First-principles data

Q: What does DFT (r2SCAN) give for RbNaZn3O4 (Cm, no. 8)?
A: The cell volume per atom is 14 Å^3/atom.

Q: What does rev-vdW-DF2 give for Rh2Al2Sn (P-3m1, no. 164)?
A: The cell volume per atom is 17 Å^3/atom.

Task: estimate the DFT (r2SCAN) result for Au4Ga (I-42m).
Answer: cell volume per atom 19 Å^3/atom

Task: estimate the rVV10 result for C22H12N2O2S (P-1, no. 2) (at p = 2 GPa).
Answer: cell volume per atom 9 Å^3/atom
Experimentally, C22H12N2O2S (P-1) at ambient pressure has a volume of 10.21 Å³/atom (173 K, diffraction).

Q: What does PET-OMat-S (machine-learned potential) give for Mg3CdGeO6 (R3m)?
A: The cell volume per atom is 13 Å^3/atom.

Q: What does PET-OMat-S (machine-learned potential) give for LaYCo2CSi2 (Cm, no. 8)?
A: The cell volume per atom is 16 Å^3/atom.

Task: estimate the DFT-PBEsol result for Sc4ZrS (C2/c, no. 15) (at p = 0.5 GPa).
Answer: cell volume per atom 22 Å^3/atom

Task: estimate the DFT (r2SCAN) result for NaMg2AlSeS3 (Cm) (-1% biaxial strain in the (010) plane).
Answer: cell volume per atom 23 Å^3/atom